tetragonal Al₃CoTi₂ (space group P4mm), pressurized to 7.5 GPa; r²SCAN; V/N: 13.8 Å³/atom
CdI2-type hafnium(IV) selenide; optB88-vdW; V/N: 25.7 Å³/atom
trigonal lanthanum silver oxysulfide (space group P3m1); MACE-MPA-0 (machine-learned potential) (remark: doubtful); V/N: 22.2 Å³/atom [experiment: LaAgOS (P4/nmm): volume 18.74 Å³/atom (diffraction)]
rhombohedral Ni₂PtCo₂ (space group R3̄m), biaxial ε∥ = +1.6%, (0001) plane; EAM (force field); V/N: 12.1 Å³/atom
wurtzite copper monoiodide; PBE+D4; V/N: 27.6 Å³/atom [experiment: volume 28.51 Å³/atom (diffraction)]
rhombohedral Be₄CdS₄Te (space group R3m); PET-OMat-S (machine-learned potential); V/N: 18.0 Å³/atom
orthorhombic Ti₂SnBa₃O₉ (space group Cmmm); MACE-MPA-0+D3(BJ) (machine-learned potential); V/N: 13.3 Å³/atom
hexagonal WSiC₂ (space group P6₃mc); PBEsol; V/N: 11.5 Å³/atom